DFT results

compound & symmetry & case & functional & remark & result & experimental value \\
\hline
C11b MoGe2 & - & - & PW91 & - & average volume per atom 15.5 Å³/atom & MoGe2 (Pnma): volume = 15.65 Å³/atom (diffraction) \\
HfAu3 & R-3m & - & PBEsol & - & enthalpy of formation -0.37 eV/atom & - \\
PbCd2SSe2 & P-3m1 & +1.2% equibiaxial strain in (0001) & PET-MAD-S 1.6 (machine-learned potential) & - & average volume per atom 24.3 Å³/atom & - \\
TaGeSi & P3_212 & +1% equibiaxial strain in (11-20) & PBEsol & - & length of lattice vector a 4.884 Å; cell length c 6.712 Å; ρ_calc 10.20 g/cm3; avg. NN distance r_NN 2.629 Å; minimum distance from Ta to its nearest neighbors 2.646 Å; longest Ta–X distance (X = first-shell neighbor) 2.885 Å & - \\
La3Ti2N3O4 & I-4m2 & - & r2SCAN+D3(BJ) & - & harmonic average of the effective mass of holes over crystal directions 0.627 m0 & - \\
Zn2Cl3Br & P-6m2 & - & PBEsol+D3(BJ) & without LO-TO splitting & highest-frequency Γ mode without LO–TO splitting 297 cm-1 & - \\
Li2TaNbO6 & C2 & - & LDA & - & length of lattice vector a 4.992 Å; lattice parameter b 9.522 Å; cell length c 4.932 Å; ρ_calc 5.587 g/cm3; avg. NN distance r_NN 1.970 Å & - \\
Hf2ZrSiS8 & Cm & - & r²SCAN & - & calculated E_g^dir 1.457 eV & - \\
Cs2AgScCl6 & Fm-3m & - & PBE & - & ρ_calc 3.530 g/cm3; avg. NN distance r_NN 2.786 Å; length of lattice vector a 10.59 Å; mean Sc-site bond distance (CN = 6) 2.511 Å & a = 10.452 Å (elpasolite (cubic K2NaAlF6 type), powder X-ray diffraction) \\
Ga4NP2Sb & P-4m2 & - & PET-OMAD-S (machine-learned potential) & - & average volume per atom 19.3 Å³/atom & - \\
GeSSe & P3m1 & -1.6% equibiaxial strain in (0001) & PBE+D3 & without LO-TO splitting & highest-frequency Γ mode without LO–TO splitting 352 cm-1 & - \\
Sn5C4Ge & R3m & +1.5% equibiaxial strain in (0001) & rev-vdW-DF2 & - & strain perpendicular to the (0001) plane -1.455 % & - \\
CuBO2 & P2_1/c & - & r²SCAN & - & average volume per atom 11.2 Å³/atom & - \\
SrFe2P4O14 & P-1 & -1.5% biaxial strain in the (001) plane & PBEsol & not the ground state & maximum local spin moment 4.077 μ_B; strain energy 2.843 meV/atom; average in-plane stress (tensile positive) -2.175 GPa & - \\
SnSrTi2O6 & Fm-3m & - & r²SCAN & - & average volume per atom 12.0 Å³/atom & - \\
Sn2SSe3 & P-3m1 & 0.5 GPa & PBE+D3(BJ) & - & electron effective mass 0.27 m0 & - \\
Ti2MoN3 & P-3m1 & at 5 GPa & MACE-MPA-0 (machine-learned potential) & - & average volume per atom 9.6 Å³/atom & - \\
MgZn4S4Se & R3m & uniaxial strain ∥ [1-100]: +1.5% & PBEsol & - & harmonic average of the effective mass of holes over crystal directions 0.415 m0; strain energy 1.283 meV/atom; uniaxial stress (tension positive) 1.215 GPa & - \\
TiGe2O6 & C2 & - & PBEsol & - & minimum distance from Ti to its nearest neighbors 1.803 Å; longest Ti–X distance (X = first-shell neighbor) 1.808 Å & - \\
19H-SiC & - & uniaxial strain ∥ [0001]: +3% & PBEsol & - & ⟨ε_⊥⟩ -0.242 % & - \\
InGa2Al3As2P4 & P1 & - & HSE06 & - & calculated E_g^dir 2.307 eV & - \\
NbW3Se6Te2 & - & sheet & LDA & - & DOS near E_F (about ±0.2 eV) 0.507 states/eV per atom & - \\
Hf4TiC2N3 & R3m & - & PBEsol & - & lowest q = 0 optical phonon frequency ν_opt (minus sign if imaginary) 84.25 cm-1 & - \\
TaCoAl & Cmmm & - & EAM (force field) & doubtful: it relaxed to a cell whose proportions differ from the given one's by over 8%; without LO-TO splitting & highest-frequency Γ mode without LO–TO splitting 319 cm-1 & - \\